Simulation summary

crystal  symmetry  method  remark  result  observed
CoFe  I4₁/amd  GGA-PBEsol  -  volume per atom 10.8 Å^3/atom  CoFe (Pm-3m): volume = 11.66 Å³/atom (diffraction)
BaPbRu₂O₆  P4₂/mcm  GGA-PBE  -  electronic DOS in a window of about ±0.4 eV centered on the Fermi energy 0.563 states/eV per atom; spin polarization P close to the Fermi level -13.24 %; largest local magnetic moment (spin contribution) 0.829 μ_B  -
Cd₂ZnS₂Se  P3m1  GGA-PBE  -  hole effective mass (harmonic mean over directions) 0.320 m0  -
ordered InAs₀.₅P₀.₅  P4̄m2  GFN1-xTB (tight binding)  -  volume per atom 27.2 Å^3/atom  -
MnCoBi  Pnma  GGA-PBEsol  -  volume per atom 16.8 Å^3/atom  -
Ta₃PtSi₄  Pm  GGA-PBEsol  -  volume per atom 15.1 Å^3/atom  -
Pd₃Bi₂CuSn₂  Pmm2  r²SCAN  -  ΔHf -0.08 eV per atom  -
RuNbS4  P-6m2  GGA-PBEsol  doubtful: it includes the strain energy of another functional's geometry  ΔHf -0.66 eV per atom  -